Simulation summary

According to r²SCAN, tolovkite (IrSbS) has a mean atomic volume of 18.7 A^3/atom. Measurements on IrSbS (Pca21) find a volume of 18.23 Å³/atom (diffraction).
At the PET-OMAD-S (machine-learned potential) level, rhombohedral Hf2SnC (R3m, No. 160) shows a mean atomic volume of 17.0 A^3/atom.
At the r²SCAN level, tetragonal Ru2Ge3 (P = 12 GPa) shows a mean atomic volume of 14.4 A^3/atom. As measured, Ru2Ge3 (P-4c2) at ambient pressure has a volume of 14.76 Å³/atom (diffraction).
According to r²SCAN, orthorhombic ordered Sc0.6In0.2Ga0.2N (Imm2, No. 44) has a mean atomic volume of 11.3 A^3/atom.
According to PBEsol, tetragonal Ir2CuAl (P4/mmm, No. 123) has a mean atomic volume of 13.0 A^3/atom.
At the LDA level, tetragonal MgAg2SiS4 (I-4, No. 82) shows a mean atomic volume of 20.5 A^3/atom.
At the PET-OMat-S (machine-learned potential) level, Y2Fe4Si3Ge (Amm2) shows a mean atomic volume of 15.2 A^3/atom.
According to rMS-RPBEl, tetragonal NbMo2 (P4/mmm, No. 123) has a mean atomic volume of 16.3 A^3/atom.
According to PBEsol, rhombohedral ordered In0.2Ga0.2Al0.6N (R3m, No. 160) has a mean atomic volume of 11.6 A^3/atom.
According to PET-OMat-S (machine-learned potential), tetragonal LuScTi4Co6 (I4/mmm, No. 139) has a mean atomic volume of 14.2 A^3/atom.
At the Stillinger-Weber (force field) level, CdHg3STe3 (Amm2) shows a mean atomic volume of 31.3 A^3/atom.
At the HSE03 level, Sn5S2Se2Te (R3m) (+1.2% biaxial strain in the (10-10) plane) shows a mean atomic volume of 27.9 A^3/atom.
According to r2SCAN+rVV10, tetragonal ordered In0.25Ga0.5Al0.25Sb (P-42m, No. 111) ((001)-plane biaxial strain: -1%) has a mean atomic volume of 29.9 A^3/atom.
According to LDA, trigonal Hf2NbSe2Te4 (P3m1, No. 156) (+1.5% strain applied along the [11-20] axis) has a mean atomic volume of 25.6 A^3/atom.
At the PET-OMAD-S (machine-learned potential) level, tetragonal LaMo2Si2C (P4/mmm, No. 123) shows a mean atomic volume of 16.0 A^3/atom.
According to PET-MAD-S 1.6 (machine-learned potential), monoclinic ordered Hg0.5Zn0.5Se (Cm, No. 8) (P = 1 GPa) has a mean atomic volume of 25.5 A^3/atom.
At the PET-OMAD-S+D3(BJ) (machine-learned potential) level, orthorhombic ordered AlP0.5As0.25Sb0.25 (Pmm2, No. 25) (P = 1.5 GPa) shows a mean atomic volume of 21.9 A^3/atom.
At the SOGGA level, MoSi2-type Au2Al (I4/mmm) (-0.5% biaxial strain in the (001) plane) shows a mean atomic volume of 15.9 A^3/atom.
According to PET-MAD-S 1.6 (machine-learned potential), hexagonal Zr2Se (P63/mmc, No. 194) ((11-20)-plane biaxial strain: +1.5%) has a mean atomic volume of 22.3 A^3/atom. In the lab, unstrained Zr2Se (Pnnm) shows a volume of 19.91 Å³/atom (diffraction).
At the PBEsol level, tetragonal ordered Al0.5Ga0.5P (P-4m2, No. 115) (4/4 SL) shows a mean atomic volume of 20.3 A^3/atom.
According to PBEsol, monoclinic Pb5C4Ge (Cm, No. 8) has a mean atomic volume of 20.6 A^3/atom.
At the AM05 level, tetragonal SnSi2 (I41/amd, No. 141) ((110)-plane biaxial strain: +1.6%) shows a mean atomic volume of 24.9 A^3/atom.
At the r²SCAN level, rhombohedral InAl4NAs4 (R3m, No. 160) shows a mean atomic volume of 21.2 A^3/atom.
At the SevenNet-l3i5 (machine-learned potential) level, rhombohedral ordered Mg0.4Zn0.6Se0.8Te0.2 (R3m, No. 160) (-3.6% strain applied along the [1-100] axis) shows a mean atomic volume of 25.9 A^3/atom.
At the r²SCAN level, monoclinic ordered WGe0.5Si1.5 (Cm, No. 8) shows a mean atomic volume of 13.8 A^3/atom.
At the r²SCAN level, trigonal InMnGaF6 (P312, No. 149) ((0001)-plane biaxial strain: -1.5%) shows a mean atomic volume of 16.3 A^3/atom.
At the r²SCAN level, Mn3Ge (I4/mmm) (remark: not the ground state; doubtful: it relaxed to a cell whose proportions differ from the given one's by over 8%) shows a mean atomic volume of 14.1 A^3/atom.
According to HSE06, monoclinic CsLiCuAgBr4 (C2, No. 5) has a mean atomic volume of 34.4 A^3/atom.
At the r2SCAN+D3(BJ) level, FrKCl2 (R-3m) shows a mean atomic volume of 36.9 A^3/atom.
At the MACE-MPA-0 (machine-learned potential) level, Li3NbO4 (I4/mmm) shows a mean atomic volume of 9.4 A^3/atom. Measurements on Li3NbO4 (C2/m) find a volume of 9.39 Å³/atom (20 K, diffraction).
According to r2SCAN+SOC, tetragonal V3TaRu2 (P4/mmm, No. 123) has a mean atomic volume of 14.1 A^3/atom.
According to r²SCAN, HfSiO4 (P63mc) has a mean atomic volume of 22.8 A^3/atom. When HfSiO4 (I41/amd) is measured, the volume is 10.73 Å³/atom (diffraction).